DFT results

compound, symmetry, theory, ΔH_f [eV atom⁻¹], experiment
Pt2BeZn, Fm-3m, PBE, -0.5, -
ZrOSe, P4/nmm, r²SCAN, -2.6, -
Rh3PbGe2, P6/mmm, r²SCAN, -0.4, -
NaYSi, Cmcm, r2SCAN+rVV10, -0.4, -
NaTl2ScF6, Fm-3m, r2SCAN+rVV10, -3.1, -
Rh7Ga8, R-3m, r²SCAN, -0.7, -
L12 YPd3, -, r²SCAN, -0.9, formation enthalpy -316 kJ/mol (direct synthesis calorimetry)
LiRhO2, Fd-3m, r²SCAN, -1.4, -
LiIr, P-6m2, PBE, -0.2, -
zinc (Zn), P-3m1, r²SCAN, 0.0, -
orthorhombic perovskite calcium zirconium sulfide, -, r²SCAN, -2.0, -
B2 MgHg, -, r²SCAN, -0.2, "formation enthalpy -56.3 kJ/mol for MgHg (298 K, Knudsen effusion mass spectrometry)"
magnesium iodate (Mg(IO3)2), P21, r²SCAN, -1.0, -
Zr6CI12, R-3, r2SCAN+rVV10, -1.1, -
K4Tl16U5O25, Cm, PBEsol, -1.8, -
SnNOF5, Cc, r2SCAN+rVV10, -1.9, -
ThCu2Ge2, I4/mmm, r²SCAN, -0.5, -
LiPbBr3, R3c, r2SCAN+rVV10, -1.3, -
AcIr3B2, P6/mmm, r²SCAN, -0.6, -
Li2MgO2, P-3m1, r²SCAN, -2.3, -
PaTe, Pm-3m, r2SCAN+rVV10, -0.8, -
Ba2ZnAsN, P4/mmm, r2SCAN+rVV10, -0.8, -
ThCoGe2, Cmcm, PBEsol, -0.7, -
MoSBr, F-43m, r²SCAN, -0.9, -
LiCu3SiS4, Pnma, r2SCAN+rVV10, -0.6, -
matlockite-type europium oxychloride, -, r²SCAN, -2.9, formation enthalpy -903.4 kJ/mol (solution calorimetry in 1.000 N HCl)
ZnBeAlF7, P21/m, r²SCAN, -3.3, -
PdRhTe2, Pmma, r²SCAN, -0.3, -
Ba3OTe, Pnma, r2SCAN+rVV10, -1.8, -
Y3O4Br, Cmcm, r²SCAN, -3.6, -
TiSnO3, I4/m, r²SCAN, -2.5, -
Pd13Tl3, Im-3m, r²SCAN, -0.2, -